When lutetium pyrosilicate (C2/m, no. 12) (-1% biaxial strain in the (010) plane) is calculated with MACE-MPA-0 (machine-learned potential), the volume per atom is 12.6 Å³ per atom. Measurements on unstrained Lu2Si2O7 (C2/m) find a volume of 12.51 Å³/atom (293 K, diffraction).